Simulation summary

crystal	symmetry	theory	result	experiment
GdIrPb	P-62m	r²SCAN	maximum local magnetic moment 7.08 μ_B; μ0M 1.25 T; abs((N_↑ − N_↓)/(N_↑ + N_↓)) at EF 21 %; energy of the lowest non-ferromagnetic order relative to the ferromagnetic state 0.0 meV per magnetic atom	-
Cr2ReO6	P-31m	r²SCAN	maximum local magnetic moment 2.31 μ_B; μ0M 0.13 T; abs((N_↑ − N_↓)/(N_↑ + N_↓)) at EF 100 %; energy of the lowest non-ferromagnetic order relative to the ferromagnetic state -123.1 meV per magnetic atom	Cr2ReO6 (P42/mnm): ordered moment 1.63 μB (for Cr, 2 K, neutron powder diffraction)
VCl2·2H2O	Cmcm	r2SCAN+rVV10	maximum local magnetic moment 2.23 μ_B; μ0M 0.00 T; energy of the lowest non-ferromagnetic order relative to the ferromagnetic state -96 meV per magnetic atom	-
Gd6PdGa3	C2/m	r²SCAN	maximum local magnetic moment 7.68 μ_B; μ0M 2.26 T; abs((N_↑ − N_↓)/(N_↑ + N_↓)) at EF 32 %; energy of the lowest non-ferromagnetic order relative to the ferromagnetic state 41 meV per magnetic atom	-